First-principles data

Experiment gives CdAs2O6 (P-31m) at ambient pressure a volume of 10.91 Å³/atom (293 K, diffraction).
Q: What does GGA-PBEsol give for CdAs2O6 (P-31m) (at 6 GPa)?
A: The volume per atom is 11 Å^3/atom.